DFT results

| Formula | Space group | System | expt. | Functional | Result |
|---|---|---|---|---|---|
| MgZn3S3Te | P3m1 | - | - | hybrid DFT (HSE06) | calculated smallest direct gap 1.441 eV; hole mass (harmonic mean over directions) 0.328 m_e |
| Zn4SeTe3 | P3m1 | - | - | GW (G0W0@HSE06) | calculated smallest direct gap 1.985 eV |
| ZnTe | P-3m1 | - | ZnTe (F-43m): band gap 2.39 eV (2 K) | HSE06+D3(BJ) | calculated smallest direct gap 1.743 eV |
| Ba2ScO3F | P4/nmm | -2.4% [001] uniaxial strain | - | HSEsol | calculated smallest direct gap 5.274 eV; energy relative to the unstrained cell 3.383 meV/atom; uniaxial stress, positive in tension -2.901 GPa |
| wurtzite MgTe | P63mc | +1.5% shear strain between [11-20] and [0001] | unstrained MgTe (β, wurtzite, P63mc): band gap 3.49 eV (direct) | M06-HF | calculated smallest direct gap 7.484 eV |
| Ge5S2Se2Te | R3m | - | - | M06-SX | calculated smallest direct gap 1.196 eV |
| Ba3In2O6 | I4/mmm | - | - | hybrid DFT (HSE06) | calculated smallest direct gap 2.834 eV |
| MgAgInTe3 | Cm | - | - | DFT (r2SCAN) | calculated smallest direct gap 0.805 eV |
| Y3Sc2GaN6 | P3m1 | - | - | revPBE0 | calculated smallest direct gap 2.630 eV |
| CsLaTeSe | R3m | - | - | DFT (r2SCAN) | calculated smallest direct gap 2.519 eV |
| BaYCuS3 | Cmcm | sheared by +2.25% between the [001] and [010] axes | - | DFT (r2SCAN) | calculated smallest direct gap 1.587 eV |
| HgZn3Se2Te2 | P3m1 | -1.5% uniaxial strain along [11-20] | - | hybrid DFT (HSE06) | calculated smallest direct gap 0.454 eV |